First-principles data

Task: estimate the r²SCAN result for WMoRu2 in P4/mmm.
Answer: volume per atom 14.7 Å³/atom

Q: What does HSEsol give for LaNiGe2 in Cmcm?
A: The volume per atom is 18.6 Å³/atom.

Q: What does SCAN+rVV10 give for Ti2CrWMn2 in P4mm (m/n superlattice, m = 1, n = 1)?
A: The volume per atom is 13.1 Å³/atom.

Q: What does GGA-PBEsol give for WRu3Al2 in Cmmm?
A: The volume per atom is 13.8 Å³/atom.

Q: What does HSE12s give for SrCuGaN in P4/nmm?
A: The volume per atom is 17.5 Å³/atom.

Task: estimate the MACE-MPA-0 (machine-learned potential) result for WPtCu in P4/nmm.
Answer: volume per atom 14.7 Å³/atom

Task: estimate the r²SCAN result for Ca2LiCdGa6 in P-4m2 (2 + 2 superlattice).
Answer: volume per atom 20.1 Å³/atom

Q: What does rVV10 give for Fe3Pt4Ni in I4/mmm?
A: The volume per atom is 14.2 Å³/atom.

Task: estimate the r²SCAN result for NiAs-type SnCu.
Answer: volume per atom 18.6 Å³/atom
Experiment gives it a volume of 19.33 Å³/atom (diffraction).

Task: estimate the PET-MAD-S 1.6 (machine-learned potential) result for NaSrHgBi in F-43m.
Answer: volume per atom 31.3 Å³/atom

Task: estimate the r²SCAN result for Pt2Ag5Au5 in Pmmm (1 + 1 superlattice).
Answer: volume per atom 17.0 Å³/atom

Task: estimate the HSE result for CsLuTe2 in R-3m.
Answer: volume per atom 38.5 Å³/atom

Q: What does r2SCAN+rVV10 give for Ti2CoSb in P2_1/m?
A: The volume per atom is 16.8 Å³/atom.

Q: What does TPSS give for Ge in P43212?
A: The volume per atom is 21.1 Å³/atom.
Experimentally, it has a volume of 20.45 Å³/atom (diffraction).

Task: estimate the HSE result for Pd2NiPtSi2 in P2_1/m (m/n superlattice, m = 4, n = 4).
Answer: volume per atom 13.7 Å³/atom

Task: estimate the GGA-PBEsol result for YScTa2Ir4Sb4 in Pm (m/n superlattice, m = 1, n = 1).
Answer: volume per atom 20.5 Å³/atom

Q: What does GGA-PBEsol give for K2Al2SeS3 in Cm?
A: The volume per atom is 20.9 Å³/atom.

Task: estimate the r²SCAN result for BaCa2Zn2CdIn in R3m (m/n superlattice, m = 1, n = 1).
Answer: volume per atom 29.9 Å³/atom

Task: estimate the PET-MAD-S 1.6 (machine-learned potential) result for Cd3Zn3S2Te4 in Pm.
Answer: volume per atom 28.4 Å³/atom

Q: What does r²SCAN give for TaNbMo2C2 in P3m1?
A: The volume per atom is 13.2 Å³/atom.

Task: estimate the DFT-LDA result for Ni3Sn in P6_3/mmc.
Answer: volume per atom 12.0 Å³/atom
As measured, it has a volume of 12.89 Å³/atom (diffraction).

Task: estimate the GGA-PBEsol result for Cs3Cu2I in P4/mmm.
Answer: volume per atom 40.2 Å³/atom

Task: estimate the GGA-PBEsol result for ZrSe in Cmcm.
Answer: volume per atom 19.2 Å³/atom

Q: What does r²SCAN give for Zr6Si2BC in C2/m (m/n superlattice, m = 1, n = 1)?
A: The volume per atom is 17.7 Å³/atom.